Crystal  Symmetry  Case  measured  Functional  Volume [Å³/atom]
ordered Mg0.5Zn0.25Hg0.25S0.25Te0.75  Pmm2, orthorhombic  -1% biaxial strain in the (001) plane  -  MACE-MPA-0 (machine-learned potential)  30.9
Y2Sc5GaN8  C222  -  -  LDA  11.6
Sn2GeC  P-4m2  -  -  GGA-PBE  22.5
monoclinic ZrO2  P21/c  -1.6% biaxial strain in the (100) plane  unstrained ZrO2 (P21/c): volume = 11.73 Å³/atom (298 K, diffraction)  rigid-ion Morse (force field)  11.5
Pt-Ni compound PtNi2  P-3m1, trigonal  -  -  GGA-PBE  12.8
ordered Mg0.2Zn0.8O  C2/m, monoclinic  -1% biaxial strain in the (001) plane  -  GGA-PBEsol  9.5
Hf2N2O  Cm  -  -  PET-OMAD-S (machine-learned potential)  11.7
w-BN  P63mc  -2% biaxial strain in the (10-10) plane  unstrained BN (F-43m): volume = 5.91 Å³/atom (diffraction)  GGA-PBE  5.8
tin strontium hafnium oxide SnSrHf2O6  Amm2, orthorhombic  -  -  GGA-PBE  14.5
niobium nitride NbN  Fm-3m, cubic  -  volume = 10.50 Å³/atom (diffraction)  r²SCAN  10.7
Ag-Cu-Ni-Sn compound AgCu3Ni2Sn2  Amm2, orthorhombic  at 16 GPa  -  SCAN  12.9
ordered Na0.5Li0.5Ta0.5Nb0.5O3  R3, rhombohedral  -  -  GGA-PBEsol  12.0
Mg2NCl  R-3m, rhombohedral  -  -  PET-OMAD-S (machine-learned potential)  13.9
SnTi3O8  P-4  -  -  SevenNet-0 (machine-learned potential)  24.6
CuSbF4  Cmmm, orthorhombic  at 4 GPa  -  PET-MAD-S 1.6 (machine-learned potential)  14.1
AuAlSbCl  R3m, rhombohedral  at 1.5 GPa  -  vdW-DF  25.6
cobalt nickel silicide CoNiSi4  P4/mmm, tetragonal  -0.8% uniaxial strain along [100]  -  PET-OMAD-S (machine-learned potential)  12.6
ordered Si0.5Ge0.5  P-6m2, hexagonal  -  -  GGA-PBEsol  21.4
lanthanum aluminum indium nitride LaAlInN3  P3m1, trigonal  -  -  r²SCAN  12.9
ordered In0.8Al0.2P  R3m, rhombohedral  -  -  GFN1-xTB (tight binding)  25.4
Sn2S3Se  P3m1  -0.5% biaxial strain in the (0001) plane  -  PBEsol+D3(BJ)  21.7
Co-Ni-Cu compound CoNiCu2  P4mm, tetragonal  -3.6% biaxial strain in the (001) plane  -  EAM (force field)  11.1
hafnium molybdenum nitride HfMoN2  P-3m1, trigonal  -  -  GGA-PBE  11.0
hexagonal-diamond Ge  P63/mmc  +1% uniaxial strain along [11-20]  unstrained Ge (Fd-3m): volume = 22.64 Å³/atom (298 K, diffraction)  PET-MAD-S 1.6 (machine-learned potential)  23.2